β-antimony(III) telluride
functional: PBE+D3(BJ)
cell length a: 15.15 Å
b-axis lattice constant: 4.242 Å
c lattice constant: 9.630 Å
mass per unit volume: 6.745 g/cm3
⟨d_NN⟩: 2.895 Å
angle between the a and c axes of the conventional cell: 94.66 °
measured: Sb2Te3 (rhombohedral, R-3m): density = 6.5 g/cm³

MgCuZn4O6 (P3m1), +1.5% biaxial strain in the (0001) plane
functional: DFT-PBE
cell length a: 3.328 Å
c lattice constant: 15.56 Å
mass per unit volume: 4.954 g/cm3
⟨d_NN⟩: 2.002 Å
shortest O–X distance (X in the first shell): 1.990 Å
distance from oxygen to the furthest atom in its first coordination sphere: 2.048 Å

BaNCSCl (P21/m), under uniaxial strain of -1.5% in the [010] direction
functional: DFT-PBE
cell length a: 5.897 Å
b-axis lattice constant: 4.577 Å
c lattice constant: 9.076 Å
mass per unit volume: 3.165 g/cm3
⟨d_NN⟩: 2.004 Å
shortest Ba–X distance (X in the first shell): 2.855 Å
measured: BaNCSCl (P21/m): a = 5.886, b = 4.658, c = 8.644 Å (single crystal, single-crystal X-ray diffraction, on the paper's own axes)

VNbO5 (Pm), +0.8% (001) biaxial strain
functional: DFT-PBEsol
cell length a: 3.806 Å
b-axis lattice constant: 3.642 Å
c lattice constant: 6.435 Å
mass per unit volume: 4.269 g/cm3
⟨d_NN⟩: 1.811 Å
shortest Nb–X distance (X in the first shell): 1.880 Å